{"formula": "CuSiO3", "sg": "No. 51", "case": "B dopant on a Cu site, 1 in 8", "experiment": "undoped CuSiO3 (dehydrated dioptase, R-3): band gap = 3.52 eV (powder, 300 K, UV-VIS reflectance)", "xc": "M06-2X", "remark": "not the ground state; doubtful", "theoretical width of the largest electronic gap close to EF [eV]": 4.895, "theoretical E_LUMO − E_HOMO [eV]": 4.895}
{"formula": "trigonal TiLiRb2Cl6(10-10)", "sg": "P-3m1, #164", "case": "film thickness 12.1 Å", "xc": "HSE12s", "net spin moment [μ_B/atom]": 0.10}
{"formula": "orthorhombic Cu4Co2Al3Ti", "sg": "Amm2, #38", "xc": "r2SCAN meta-GGA", "average distance d_avg from Al to the 14 nearest atoms [Å]": 2.681}
{"formula": "Th2S3-type titanium sesquioxide", "experiment": "Ti2O3 (corundum, R-3c): band gap = 0.2 eV (optical conductivity)", "xc": "GW (G₀W₀@r2SCAN)", "theoretical width of the largest electronic gap close to EF [eV]": 0.594, "theoretical E_LUMO − E_HOMO [eV]": 0.594}
{"formula": "orthorhombic Sn4OF6(001)", "sg": "P212121, #19", "case": "film thickness 8.0 Å", "xc": "HSE06 hybrid DFT", "γ_surf [J/m²]": 0.10}
{"formula": "orthorhombic Zn6AgPt5(010)", "sg": "Cmmm, #65", "case": "film thickness 6.0 Å", "xc": "DFT (PBEsol)", "electronic density of states near the Fermi level (within about 0.2 eV) [states/eV per atom]": 0.317}
{"formula": "tetragonal Sc4Ge2O(100)", "sg": "I4/mmm, #139", "case": "film thickness 10.3 Å", "xc": "vdW-DF3-opt1", "remark": "doubtful: it includes the strain energy of another functional's geometry", "γ_surf [J/m²]": 1.42}
{"formula": "rhombohedral AuPd2Ca4", "sg": "R-3m, #166", "case": "Au_Pd⁰ center, supercell size: 28 atoms, reference: pure elements", "xc": "OFR2", "remark": "doubtful: it includes the strain energy of another functional's geometry", "E_form [eV]": -0.32}
{"formula": "rhombohedral Zn3AuMg4(10-10)", "sg": "R-3m, #166", "case": "film thickness 5.3 Å", "xc": "HSE06 hybrid DFT", "theoretical band gap Eg [eV]": 0.00}
{"formula": "L12 Co3V", "case": "Rh_Co center, 1 out of 24", "xc": "r2SCAN meta-GGA", "cell parameter a [Å]": 3.491, "⟨d⟩ from the doped site to its 12 NNs [Å]": 2.510, "ΔV_atom/V_atom [%]": 1.305}
{"formula": "trigonal W4VCN4", "sg": "P3m1, #156", "case": "W_V⁰ center, supercell size: 40 atoms", "xc": "HSE06 hybrid DFT", "remark": "doubtful: the cells may differ in a second way, such as a distortion that only some of them made, so their differences needn't come from the stated change", "electronic density of states near the Fermi level (within about 0.4 eV) [states/eV per atom]": 0.316}
{"formula": "trigonal FeCs2F6(11-20)", "sg": "P-3m1, #164", "case": "film thickness 6.1 Å", "xc": "DFT (PBEsol)", "ionization potential [eV]": 5.34}
{"formula": "AuCoS2", "sg": "P63/mmc", "case": "(11-20) surface, 5.0 Å film", "xc": "DFT-LDA", "theoretical band gap Eg [eV]": 0.00}
{"formula": "cubic AuPdYMg", "sg": "F-43m, #216", "xc": "PET-OMAD-S (machine-learned potential)", "E_form [eV/atom]": -0.78}
{"formula": "SnGeSb4Te8", "sg": "Pm", "xc": "rVV10", "atomic volume [Å^3/atom]": 33.6}
{"formula": "tetragonal Ga4Cu3PdY2", "sg": "P-4m2, #115", "case": "V_Y⁰ center, supercell size: 30 atoms, reference: pure elements", "xc": "DFT (PBEsol)", "E_form [eV]": 4.08}